Computed values

antiperovskite Sc3SnC was studied in DFT-PBE, where its magnetic moment equals 0.00 μB/atom.
Cs4Ag2F13 (C2/m) was studied in r2SCAN+rVV10, where its cell volume per atom equals 18.6 A^3/atom.
Tl4U3O11 (C2/m) was studied in DFT-r2SCAN, where its modulus of rigidity (G) equals 14 GPa and its E-modulus equals 37 GPa.
YbLu2O4 (Fd-3m) was studied in r2SCANh, where its calculated band gap equals 1.30 eV.
MgZrCu2 (Fm-3m) was studied in DFT-r2SCAN, where its cell volume per atom equals 16.0 A^3/atom.
Within r2SCAN+D4, Sb2AsS2 (C2/m) is found to have a formation energy of -0.22 eV atom⁻¹.
Within DFT-PBE, Cs2BaSn4 (P2_1/m) is found to have a cell volume per atom of 48.0 A^3/atom.
Within r2SCAN+rVV10, RbMn2AsTe (I4mm) is found to have a mass per unit volume of 4.88 g/cm³, an energy relative to competing phases of -21 meV per atom and an E_coh of 3.43 eV atom⁻¹.
CaNi2O4 (Imma) was studied in r2SCAN+U, where its cell volume per atom equals 11.5 A^3/atom.
Within DFT-r2SCAN, Li2Tl(CN)3 (Cm) is found to have a mass per unit volume of 3.10 g/cm³, an energy relative to competing phases of 374 meV per atom and an E_coh of 4.77 eV atom⁻¹.
CaZn2Sb2 (P-3m1) was studied in DFT-HSE06, where its calculated smallest direct band-gap energy Eg,dir equals 0.51 eV. In experiments on CaZn2Sb2 (P-3m1), the band gap is 0.26 eV (polycrystal, thermal gap from the Seebeck maximum).
LuZr2O5F (P3m1) was studied in r2SCANh, where its calculated band gap equals 5.25 eV.
Within r2SCAN+U, LiNi2FeO4 (Cmmm) is found to have a formation energy of -1.58 eV atom⁻¹.
Within the RPA on formation and cohesion (on PBEsol's orbitals), Be3As2 (I-42d) is found to have a RPA cohesive energy of 3.24 eV atom⁻¹.
PuPtZn (Imma) was studied in DFT-PBE, where its formation energy equals -0.59 eV atom⁻¹.
half-Heusler LiMgP was studied in DFT-r2SCAN, where its cell volume per atom equals 17.9 A^3/atom.
Within r2SCAN+rVV10, Rb2Be2O3 (Pnma) is found to have a calculated smallest direct band-gap energy Eg,dir of 3.04 eV.
Y3Rh (Pnma) was studied in DFT-PBE, where its bulk modulus K equals 56 GPa.
Within DFT-r2SCAN, Ac2Ti3O9 (Cmmm) is found to have a first-stage gravimetric Si uptake capacity of 2.7 %.
Within DFT-PBE, Li2TiTeO6 (Pnn2) is found to have a formation energy of -1.99 eV atom⁻¹.
In2Se2S (R-3m) was studied in DD-RSH-CAM with spin-orbit coupling, where its calculated band gap equals 0.99 eV.
Ce3Ni7Al13Ge6 (R3m) was studied in DFT-r2SCAN, where its mass per unit volume equals 5.48 g/cm³, its energy relative to competing phases equals 44 meV per atom, its E_coh equals 4.53 eV atom⁻¹ and its density of states at the Fermi energy equals 0.74 per eV per atom.
Within PBEsol, at 300 K with vibrations, Rb3Lu3Te2S4 (P-3m1) is found to have a vibrationally corrected PBEsol equilibrium volume at room temperature of 28.59 A^3/atom.
Within DFT-HSE06, RbCa(OH)3 (R3c) is found to have a calculated smallest direct band-gap energy Eg,dir of 5.83 eV.